Measurements on Li2TiO3 (C2/c) find a formation enthalpy of -1671 kJ/mol (298.15 K, National Bureau of Standards selected value). According to r2SCAN, Li2TiO3 (Cmc2_1, #36) has a formation enthalpy of -2.80 eV/atom.

According to r2SCAN+rVV10, Ba5W2O11 (C2/m, #12) has a formation enthalpy of -2.99 eV/atom.

According to r2SCAN, Li3AgO2 (Iba2, #45) has a formation enthalpy of -1.49 eV/atom.

In the lab, Co2MnGe (Fm-3m) shows a formation enthalpy of -126.4 kJ/mol, or -0.3275 eV/atom (powder, 298 K, high-temperature direct synthesis calorimetry). According to r2SCAN, Co2MnGe (Fm-3m) has a formation enthalpy of -0.27 eV/atom.

At the r2SCAN level, Pt4BiP6 (C2/c, #15) shows a formation enthalpy of -0.67 eV/atom.

According to r2SCAN+rVV10, Ba2OsO4 (I4/mmm, #139) has a formation enthalpy of -2.29 eV/atom.

According to r2SCAN, Zn3AsI3 (Pm, #6) has a formation enthalpy of -0.55 eV/atom.

According to r2SCAN, Ca5Si2N6 (C2/c, #15) has a formation enthalpy of -1.35 eV/atom.

According to r2SCAN, GeSi3O8 (P3221) has a formation enthalpy of -2.70 eV/atom.

According to r2SCAN, PdP2 (Pa-3, #205) has a formation enthalpy of -0.44 eV/atom.

According to PBE, MgPt8Ag (C2/m, #12) has a formation enthalpy of -0.23 eV/atom.

At the r2SCAN level, PrNiAs2 (Cmme) shows a formation enthalpy of -0.98 eV/atom.

According to HSE06+D3, Tl3TaTe2Se2 (Fmm2) has a formation enthalpy of -0.43 eV/atom.

According to r2SCAN+rVV10, Hf3Mo (Fm-3m, #225) has a formation enthalpy of 0.14 eV/atom.

According to PBE, tetragonal BaNi2As2 (I4/mmm) has a formation enthalpy of -0.67 eV/atom.

At the r2SCAN level, YCr4Al8 (I4/mmm, #139) shows a formation enthalpy of -0.31 eV/atom.

According to r2SCAN, LaNbN2 (R-3m, #166) has a formation enthalpy of -1.36 eV/atom.

According to r2SCAN, Ni3GaSb (P-6m2, #187) has a formation enthalpy of -0.31 eV/atom.

At the r2SCAN level, TmNi4In (F-43m) shows a formation enthalpy of -0.40 eV/atom.

At the PBE level, L12 Zr3In shows a formation enthalpy of -0.25 eV/atom.

According to r2SCAN, La3CuSnS7 (P6_3, #173) has a formation enthalpy of -1.79 eV/atom.

According to r2SCAN, BeAlBO4 (R3, #146) has a formation enthalpy of -2.93 eV/atom.

At the r2SCAN+rVV10 level, Tl3BO3 (P6_3/m, #176) shows a formation enthalpy of -1.46 eV/atom.

According to PBE, YMgGa (P-62m, #189) has a formation enthalpy of -0.52 eV/atom.